First-principles data

Experiment gives I (Cmce) a Debye temperature of 105 K (calorimetric, at T about half the Debye temperature). According to r²SCANh, orthorhombic I (Cmce) has a T$_{Debye}$ of 102 K.
Measurements on NaScSe2O6 (Pnma) find an optical gap of 5.5 eV (298 K, UV-vis diffuse reflectance). According to r²SCAN+D3, NaScSe₂O₆ (No. 62) has a calculated lowest direct bandgap of 4.37 eV.
Measurements on K4Nb6O17 (Pna21) find a volume of 15.55 Å³/atom (diffraction). At the r²SCAN0 level, K4Nb6O17 (Pna21) shows an average volume per atom of 15.3 A^3/atom.
When GaP (F-43m) is measured, a = 5.451 Å (zincblende, 300 K). At the r²SCAN+rVV10 level, zinc-blende GaP (F-43m) shows a lattice parameter along the a axis of 5.437 Å.
When Ba(IO3)2·H2O (C2/c) is measured, b = 7.981 Å (single crystal, 295 K, single-crystal X-ray diffraction, on the paper's own axes). According to revPBE, Ba(IO3)2·H2O (C2/c) has a lattice parameter along the a axis of 14.582 Å, a cell length b of 8.474 Å, a unit-cell edge length c of 9.346 Å and a unit-cell angle β of 132.99 degrees.
In the lab, NiSi (Pnma) shows a volume of 12.09 Å³/atom (diffraction). At the DFT (r2SCAN) level, B31 NiSi shows an average volume per atom of 11.9 A^3/atom.
At the BLYP level, CeMoO$_4$Cl (Pc) shows a total magnetic moment per atom of 0.14 Bohr magnetons per atom.
In the lab, Co2FeSi (Fm-3m) shows a saturation moment per atom of 1.477 μB (L2_1, 10.2 K). At the B3LYP level, Co$_2$FeSi (Fm-3m) shows a total magnetic moment per atom of 1.50 Bohr magnetons per atom.
Experiment gives Sr2RuO4 (I4/mmm) a = 3.87, c = 12.74 Å (K2NiF4 type). At the optB88-vdW level, layered perovskite Sr2RuO4 (I4/mmm) shows a lattice parameter along the a axis of 3.873 Å and a unit-cell edge length c of 12.840 Å.
Measurements on ErBiW2O9 (Pnma) find a volume of 13.79 Å³/atom (293 K, diffraction). At the RPBE level, ErBiW$_2$O$_9$ (Pnma) shows an average volume per atom of 14.5 A^3/atom.
When CrB2 (P6/mmm) is measured, the Debye temperature is 570 K (calorimetric, low temperature, acoustic modes only convention, low-temperature heat capacity). At the revPBE+D3 level, AlB2-type CrB2 (P6/mmm) shows a sound velocity, longitudinal of 10.1 km/s, a transverse sound velocity v$_t$ of 6.23 km/s and a T$_{Debye}$ of 1047 K.
At the hybrid DFT (HSE06) level, tetragonal TlInTe2 (I4/mcm) shows a calculated lowest direct bandgap of 1.21 eV.
At the optB86b-vdW level, zircon-type HoPO$_4$ shows an elastic stiffness constant C$_{33}$ of 372 GPa, an elastic stiffness constant C$_{44}$ of 77.2 GPa and an elastic stiffness constant C$_{66}$ of 17.8 GPa.
As measured, BiVO4 (I41/amd) has a = 7.3, c = 6.457 Å (powder). According to vdW-DF-cx, tetragonal zircon BiVO4 (I41/amd) has a lattice parameter along the a axis of 7.312 Å and a unit-cell edge length c of 6.433 Å.
Measurements on WO3 (P21/c) find a formation enthalpy of -842.9 kJ/mol, or -2.184 eV/atom. According to DFT (r2SCAN), γ-WO$_3$ has a formation energy of -2.32 eV atom⁻¹.
At the LAK level, spinel CdFe$_2$O$_4$ (Fd-3m) shows an average volume per atom of 12.2 A^3/atom.
When Tl2O3 (Ia-3) is measured, the band gap is 1.4 eV. According to hybrid DFT (HSE06), bixbyite-type Tl$_2$O$_3$ has a calculated VBM–CBM gap of 0.29 eV.
In experiments on PbTe (Fm-3m), the zone-centre TO phonon is 32 cm⁻¹. At the MS2 level, rock-salt PbTe (Fm-3m) shows a ν$_{TO}$(Γ) of 42.5 cm^-1.
In experiments on CuI (F-43m), the static permittivity is 6.5 (experimental value quoted from Hanson et al.). According to hybrid DFT (HSE06), gamma-CuI (F-43m) has a static relative permittivity of 6.6.
At the PBE0 level, orthorhombic FeSi$_2$ shows a total magnetic moment per atom of 0.00 Bohr magnetons per atom.
At the r²SCANh level, crocoite (PbCrO$_4$) shows an elastic stiffness constant C$_{33}$ of 66.9 GPa, an elastic stiffness constant C$_{44}$ of 27.3 GPa and an elastic stiffness constant C$_{66}$ of 17.7 GPa.
Experiment gives GaSb (F-43m) a band gap of 0.67 eV (zincblende, 300 K). At the r²SCAN+rVV10, corrected for spin-orbit coupling level, GaSb-I shows a calculated VBM–CBM gap of 0.30 eV.
In the lab, Ni2SiO4 (Fd-3m) shows a shear modulus of 106 GPa (spinel, single crystal, 298 K), a C11 of 366 GPa (spinel, single crystal, 298 K) and a C12 of 155 GPa (spinel, single crystal, 298 K). In the lab, Ni2SiO4 (olivine, Pnma) shows a Poisson's ratio of 0.29 (single crystal, 298 K, Hill average of single-crystal constants, Brillouin scattering). At the MS2 level, gamma-Ni$_2$SiO$_4$ shows a modulus of elasticity in shear (isotropic) of 101 GPa, an E$_{iso}$ of 264 GPa, an aggregate Poisson's ratio of 0.304, an elastic stiffness constant C$_{11}$ of 370 GPa, an elastic stiffness constant C$_{12}$ of 153 GPa and an elastic stiffness constant C$_{13}$ of 153 GPa.
In the lab, Ca (Fm-3m) shows a bulk modulus of 17 GPa (fcc). According to DFT (r2SCAN), fcc Ca (Fm-3m) has a K$_0$ of 18 GPa.
At the vdW-DF2 level, BaHgS2 (Pmc21) shows a formation energy of -1.25 eV atom⁻¹.
At the r²SCAN+D3 level, GdB6 (Pm-3m) (remark: in its own antiferromagnetic order) shows a total magnetic moment per atom of 0.00 Bohr magnetons per atom.
Experimentally, SnF4 (I4/mmm) has a = 4.044 Å (powder, Guinier-de Wolff X-ray diffraction). According to DFT (r2SCAN), SnF$_4$ (I4/mmm) has a lattice parameter along the a axis of 4.082 Å and a unit-cell edge length c of 7.868 Å.
When GaV4S8 (F-43m) is measured, the band gap is 0.26 eV (cubic lacunar spinel, single crystal, 300 K, infrared reflectivity). According to hybrid DFT (HSE06), GaV$_4$S$_8$ (F-43m) has a calculated VBM–CBM gap of 1.16 eV.
Measurements on Zr2Ni (I4/mcm) find a = 6.483, c = 5.267 Å (CuAl2 (C16) type, 298 K). According to optB86b-vdW, C16 Zr$_2$Ni (I4/mcm) has a lattice parameter along the a axis of 6.455 Å and a unit-cell edge length c of 5.174 Å.
At the SCAN level, B19 TiPd (Pmma) shows a spin moment of titanium of 0.37 μB.
In the lab, Sb2S3 (Pnma) shows a formation enthalpy of -158 kJ/mol, or -0.328 eV/atom (orthorhombic). According to vdW-DF2, stibnite Sb$_2$S$_3$ has a formation energy of -0.32 eV atom⁻¹.
Experimentally, U3Si (I4/mcm) has a formation enthalpy of -22 kcal/mol (298 K). According to DFT (r2SCAN), U$_3$Si (I4/mcm) has a formation energy of -0.27 eV atom⁻¹.